When PtMg2 in Fm-3m is calculated with r²SCAN+SOC (remark: doubtful), the density of states within about 0.4 eV of the Fermi level is 0.313 states/eV per atom.
When Ru2Al3 in I4/mmm (-3% biaxial strain in the (110) plane) is calculated with DFT-PBEsol, the density of states within about 0.2 eV of the Fermi level is 0.255 states/eV per atom, the energy relative to the unstrained cell is 32.70 meV/atom and the mean in-plane stress, positive in tension is -13.96 GPa.
We ran DFT-PBEsol on Na2HgSiTe4 in I-42m and found that its elastic constant C11 is 30.29 GPa, its elastic constant C12 is 25.73 GPa, its elastic constant C13 is 19.12 GPa, its elastic constant C33 is 41.50 GPa and its elastic constant C44 is -4.66 GPa.
We ran DFT-r2SCAN on K3MgCuBiO6 in C2 and found that its volume is 13.6 Å³ per atom.
We ran DFT-r2SCAN on LaRuGeSi2 in Fmm2 and found that its theoretical band gap is 0.00 eV.
We ran BEEF-vdW on Ba2Zn3Ga in Pmm2 and found that its density of states within about 0.2 eV of the Fermi level is 0.858 states/eV per atom.
We ran DFT-PBEsol on NaAlTe2 in C2 and found that its static permittivity is 5.3.
When Li2PbGeSe4 in I-42m is calculated with DFT-r2SCAN, the theoretical band gap is 1.92 eV.
When Ca2CuO3 in Immm (+1% biaxial strain in the (100) plane) is calculated with DFT-PBEsol, the density of states within about 0.2 eV of the Fermi level is 0.118 states/eV per atom, the energy relative to the unstrained cell is 2.773 meV/atom and the mean in-plane stress, positive in tension is 3.579 GPa.
When HfPb2GeO8 in Pmmm is calculated with r²SCAN+rVV10, the theoretical smallest direct gap is 0.491 eV.
When carborundum (SiC) in P3m1 (-3% uniaxial strain along [11-20]) is calculated with PET-OMAD-S (machine-learned potential) (remark: without LO-TO splitting), the top optical phonon is 923 cm⁻¹. In the lab, unstrained SiC (3-layer polytype, F-43m) shows a highest zone-centre phonon of 795 cm⁻¹ (Raman).
When CrCu3 in Fm-3m is calculated with DFT-r2SCAN (remark: not the ground state), the density is 8.086 g/cm³, the mean distance to the nearest neighbour is 2.529 Å, the lattice constant a is 5.841 Å and the mean distance from the Cr site to its 8 nearest neighbours is 2.529 Å.